DFT results

PBEsol+D3(BJ) run on Sb₂Se₂Te in No. 166 finished: cell volume per atom = 27.1 Å3/atom [experiment: Sb2Se2Te (R3m): volume 28.79 Å³/atom (diffraction)]
HSE06+D3 run on C₄H₅IN₂O in No. 2, biaxial ε∥ = -3%, (010) plane finished: cell volume per atom = 11.8 Å3/atom [experiment: unstrained C4H5IN2O (P-1): volume 12.42 Å³/atom (296 K, diffraction)]